Simulation summary

Cd5Hg3S4Se4 (R3m) / GGA-PBE / calculated energy band gap 0.00 eV
Zr2SrBaO6 (Fm-3m, no. 225) / HSE06@PBE / calculated energy band gap 5.13 eV
ordered Si2.5Ge0.5N4 (Cc, no. 9), +2.25% [001]/[010] shear strain / AM05 / calculated energy band gap 4.15 eV
Al3Ga4As7 (R3m, no. 160), ordered, space group R3m, 29% unlike pairs / GGA-PBEsol / calculated energy band gap 0.78 eV
GeBi4Te7 (P-3m1, no. 164) / DFT-LDA / calculated energy band gap 0.34 eV [lab value: band gap = 0.21 eV (electrical resistivity)]
MgZnO2 (P3m1), +1% biaxial strain in the (0001) plane / PBE0@PBE / calculated energy band gap 4.09 eV [lab value: Mg0.5Zn0.5O (alloy): band gap = 4.5 eV (film)]
ordered GeS0.5Te0.5 (R3m, no. 160), biaxially strained by +1.5% in the (10-10) plane / GLLB-SC / calculated energy band gap 0.47 eV
InAlPSb (P3m1) / rSCAN / calculated energy band gap 0.42 eV
ordered Ge0.1Si0.9 (I-4, no. 82), biaxially strained by -0.8% in the (001) plane / HSEsol / calculated energy band gap 0.99 eV
CoNiGeSi (P21/m), on the lattice of PtNiGeSi / r2SCAN meta-GGA / calculated energy band gap 0.00 eV
MoWS2Se2 (P-6m2, no. 187), under biaxial strain of +3% in the (0001) plane, other dimensions fixed / HSE06 hybrid DFT / calculated energy band gap 0.29 eV [lab value: MoWS2Se2 (alloy, P63/mmc): optical gap = 1.74 eV (nanostructure, UV-Vis absorbance)]
stishovite (SiO2) (P42/mnm, no. 136), external pressure of 8 GPa / GW (G0W0@PBE) / calculated energy band gap 8.26 eV [lab value: SiO2 (P42/mnm) at ambient pressure: optical gap = 8.75 eV (single crystal, 290 K, optical absorption threshold)]
SiC3O8 (C2, no. 5) / HSE06 hybrid DFT / calculated energy band gap 8.96 eV
Ga6P5As (C222, no. 21) / DFT-LDA / calculated energy band gap 1.37 eV
ordered MoS0.5Se1.5 (P-3m1, no. 164), biaxially strained by +1.5% in the (0001) plane / HSE06@PBE / calculated energy band gap 0.98 eV
ScLiO2 (P3m1, no. 156), keeping the LiAlO2 lattice / SCAN / calculated energy band gap 3.43 eV
RhMgGe3 (I4mm, no. 107), keeping the LaRhGe3 lattice / LAK / calculated energy band gap 0.00 eV
GaLiS2 (P-4m2, no. 115) / PBE0@PBE / calculated energy band gap 4.01 eV [lab value: GaLiS2 (Pna21): band gap = 4.15 eV]
NbTaMo2 (Fm-3m) / optB86b-vdW / calculated energy band gap 0.00 eV
rock salt NaCl, under uniaxial strain of +1.5% in the [111] direction / GLLB-SC / calculated energy band gap 9.47 eV [lab value: unstrained NaCl (Fm-3m): band gap = 8.75 eV (at an uncertain temperature)]
LuLaGeI2, sheet, biaxially strained in plane by +1.2% / HSE06@PBE / calculated energy band gap 0.75 eV
Mg2CrWO8 (Amm2) / HSEsol / calculated energy band gap 3.85 eV
Ge2As2Te5 (P-3m1, no. 164), external pressure of 1 GPa / GW (G0W0@PBE) / calculated energy band gap 0.26 eV
GaIn2P3 (Imm2, no. 44), under uniaxial strain of -0.8% in the [010] direction / HSE06@PBE / calculated energy band gap 1.66 eV